HSE06@PBE predicts that the (010) surface of MgZn2O3 (space group Imm2) (14.5 Å film) has a computed minimum direct band gap of 3.393 eV. In experiments on MgZn2O3 (alloy, P63mc), the band gap is 3.99 eV (film, optical transmission).
GLLB-SC predicts that Nowotny–Juza MgLiAs has a computed minimum direct band gap of 3.207 eV.
HSE06@PBE predicts that Ga4InP5(1 0 0) surface (space group Imm2) (film thickness 5.9 Å) has a computed minimum direct band gap of 1.403 eV.
HSE06 predicts that a sheet of β-ZrNCl (thickness 1 layer) has a computed minimum direct band gap of 3.269 eV. Measurements on bulk ZrNCl (R-3m) find a smallest direct gap of 3.4 eV (at an unstated temperature, by optical absorption).
HSE06@PBE gives the (001) surface of SnGeO4 (space group P21/c) (9.8 Å film) a computed minimum direct band gap of 2.315 eV.
vdW-DF2 predicts that SnMgN2(11-20) surface (space group P3m1) (film thickness 3.5 Å) has a computed minimum direct band gap of 1.396 eV. In the lab, bulk SnMgN2 (alloy, Fm-3m) shows a band gap of 2.3 eV.
HSE06@PBE gives scheelite-type ZrGeO4(0 0 1) surface (film thickness 10.5 Å) a computed minimum direct band gap of 5.946 eV.
LDA gives alpha-quartz SiO2(0001) surface (film thickness 9.1 Å) a computed minimum direct band gap of 3.846 eV. In the lab, bulk SiO2 (P42/mnm) shows an optical gap of 8.75 eV (single crystal, 290 K, optical absorption threshold).